First-principles data

formula & symmetry & case & theory & remark & result & experiment \\
\hline
cubic RbPbI3 & Pm-3m & - & r2SCAN meta-GGA & - & hole effective mass (harmonic mean over directions) 0.152 m₀ & - \\
SnBr4 & P21/c & at 2 GPa & GLLB-SC & - & hole effective mass (harmonic mean over directions) 0.961 m₀ & - \\
Sn7Si5 & P3m1 & +2.4% uniaxial strain along [11-20] & DFT (PBEsol) & - & energy difference ΔE with respect to the unstrained lattice 2.739 meV per atom; σ$_{uniaxial}$ (tensile > 0) 1.288 GPa & - \\
GeSi3 & Cm & +1% uniaxial strain along [001] & DFT (PBE) & - & lattice constant a 10.87 Å; lattice parameter b 3.905 Å; lattice parameter c 13.04 Å; volumetric mass density 2.825 g/cm³; ⟨d$_{NN}$⟩ 2.382 Å; min. Ge–1NN distance 2.390 Å & - \\
α-LiAlO2 & R-3m & +1% biaxial strain in the (0001) plane & DFT (PBE) & - & lattice constant a 2.853 Å; lattice parameter c 14.30 Å; volumetric mass density 3.256 g/cm³; ⟨d$_{NN}$⟩ 1.989 Å; min. Al–1NN distance 1.939 Å; largest Al–ligand distance in the first coordination shell 1.939 Å & unstrained LiAlO2 (α, NaHF2 type, R-3m): a = 2.801, c = 14.214 Å; unstrained LiAlO2 (α, R-3m): density 3.41 g/cm³ \\
MoWSe$_4$ & Pmma & (001) biaxial strain, ε = +0.5% & r²SCAN+D3(BJ) & - & calculated lowest direct band-gap energy E$_{dir}$ 1.362 eV & unstrained MoWSe4 (alloy, P63/mmc): smallest direct gap 1.56 eV (optical absorption at room temperature) \\
Pb2TiZrO6 & Fm-3m & - & MACE-MPA-0 (machine-learned potential) & - & lowest zone-center optical phonon frequency (negative if imaginary) -139.4 1/cm & - \\
AgLi$_5$Cl$_6$ & P$\bar{3}$m1 & - & r2SCAN meta-GGA & doubtful: it includes the strain energy of another functional's geometry & enthalpy of formation -1.83 eV per atom & - \\
half-Heusler yttrium platinum bismuth & - & -2% axial strain in the [111] direction & PET-MAD-S 1.6+D3(BJ) (machine-learned potential) & - & atomic volume 24.4 A^3/atom & - \\
ZrHfSe$_2$Te$_2$ & - & two-dimensional structure & MACE-MPA-0 (machine-learned potential) & - & enthalpy of formation -1.13 eV per atom & - \\
GeSi2O6 & C222 & +1.5% biaxial strain in the (001) plane & DFT (PBEsol) & doubtful: the differences between the cells may be largely numerical noise or rounding & electron effective mass 0.53 m₀ & - \\
H2CdGeO4 & Pm & - & DFT (PBEsol) & without LO-TO splitting & highest Γ-point phonon frequency 2273 1/cm & - \\
Al$_2$AsSb & P$\bar{4}$m2 & (001) biaxial strain, ε$_∥$ = +3%, ε$_⊥$ = 0 & DFT (PBEsol) & - & calculated lowest direct band-gap energy E$_{dir}$ 0.565 eV & - \\
AlCuAgPt & Pmmm & +1% axial strain in the [010] direction & optB88-vdW & - & atomic volume 15.1 A^3/atom & - \\
Hf$_2$SrBaO$_6$ & P4/mmm & +1% axial strain in the [110] direction & r2SCAN meta-GGA & - & average transverse strain -0.249 % & - \\
SnSiGe$_2$ & I$\bar{4}$2d & -1% axial strain in the [001] direction & DFT (PBE) & - & lattice constant a 5.924 Å; lattice parameter c 11.60 Å; volumetric mass density 4.765 g/cm³; ⟨d$_{NN}$⟩ 2.495 Å; min. Ge–1NN distance 2.438 Å; largest Ge–ligand distance in the first coordination shell 2.667 Å & - \\
Lu$_2$Y$_2$La$_2$O$_9$ & P3m1 & -2.4% axial strain in the [0001] direction & r2SCAN meta-GGA & doubtful & electron effective mass 1.39 m₀ & - \\
Hf2CN & R-3m & +2% biaxial strain in the (11-20) plane & r2SCAN meta-GGA & - & density of states within about 0.2 eV of the Fermi energy 0.221 states/eV per atom; ⟨v$_F$⟩ 9.164 10⁵ m/s; energy difference ΔE with respect to the unstrained lattice 16.91 meV per atom; avg. in-plane stress (+ = tension) 11.12 GPa & - \\
H$_2$NbBiO$_6$ & R$\bar{3}$ & - & SevenNet-l3i5 (machine-learned potential) & - & lowest zone-center optical phonon frequency (negative if imaginary) -1503 1/cm & - \\
PbCdO$_2$ & P4mm & - & revPBE & - & calculated energy gap 1.53 eV & - \\
PtIr$_7$ & Cmmm & (010) biaxial strain, ε$_∥$ = +2.4%, ε$_⊥$ = 0 & r2SCAN meta-GGA & - & calculated energy gap 0.00 eV & - \\
SnSi3CGe3 & Cm & +2.4% uniaxial strain along [001] & r²SCAN+rVV10 & - & energy difference ΔE with respect to the unstrained lattice 5.771 meV per atom; σ$_{uniaxial}$ (tensile > 0) 3.916 GPa & - \\
B1 gallium(III) nitride & - & [111] axis strained by +1.6%, remaining dimensions unchanged & DFT (PBE) & - & ⟨d$_{NN}$⟩ 2.146 Å; min. N–1NN distance 2.146 Å; largest N–ligand distance in the first coordination shell 2.146 Å & - \\
rhombohedral Fe$_2$O$_6$RuSc & R3 & - & DFT (PBEsol) & - & density of states within about 0.2 eV of the Fermi energy 0.385 states/eV per atom; spin polarization near the Fermi level -80.24 %; largest local spin magnetic moment μ$_{spin}$ 3.615 Bohr magnetons & - \\
GaAlP2 & Cm & Cm order with 56% unlike pairs & r2SCAN meta-GGA & - & relative energy taking the Cm atomic ordering with 44% unlike-species pairs as zero 0.658 meV per atom & - \\
Ti4N4SO & Cm & +1.12% shear strain between [001] and [010] & DFT (PBEsol) & - & electron effective mass 1.01 m₀ & - \\
15R-carborundum & - & (0001) biaxial strain, ε = +0.75% & GFN1-xTB (tight binding) & - & atomic volume 11.4 A^3/atom & unstrained SiC (P3m1): volume 10.35 Å³/atom (diffraction) \\
copper monoselenide (CuSe) & P6$_3$mc & - & DFT-LDA & doubtful: it includes the strain energy of another functional's geometry & relative total energy (P63/mmc phase taken as zero) 0.33 meV per atom & - \\
ilmenite NaBiO3 & R-3 & - & optB88-vdW & - & atomic volume 15.1 A^3/atom & volume 14.31 Å³/atom (diffraction) \\
AlZnScO$_4$ & R3m & (0001) biaxial strain, ε = +1% & DFT (PBEsol) & - & perpendicular strain ε$_⊥$ along the (0001) normal -0.867 % & - \\
CdCaAsI & Pmm2 & +2% axial strain in the [001] direction & DFT (PBEsol) & - & atomic volume 37.4 A^3/atom & - \\
Al$_2$GaYN$_4$ & P3m1 & [0001] axis strained by -3%, remaining dimensions unchanged & DFT (PBE) & without LO-TO splitting & highest Γ-point phonon frequency 817 1/cm & - \\